DFT results

HSE06 hybrid DFT gives Zn2OSe (P3m1, No. 156) (at 1 GPa) a lowest Γ-point phonon frequency excluding acoustic modes (imaginary reported as negative) of 59.25 cm^-1. r²SCAN+rVV10 gives FeCu4S4 (I-42m) (at 4.5 GPa) a total magnetic moment per atom of 0.44 Bohr magnetons per atom. PET-OMAD-S (machine-learned potential) predicts that SnZr3CGe3 (P3m1) has a formation energy of 0.22 eV atom⁻¹. Experimentally, unstrained MgSiO3 (R-3) has a highest zone-centre phonon of 802 cm⁻¹ (powder, 293 K, Raman spectroscopy). HSE06 hybrid DFT gives MgSiO3 (Ibam, No. 72) (strained +2.25% in shear between [001] and [010]) (remark: without LO-TO splitting) a highest Γ-point phonon frequency of 1127 cm^-1.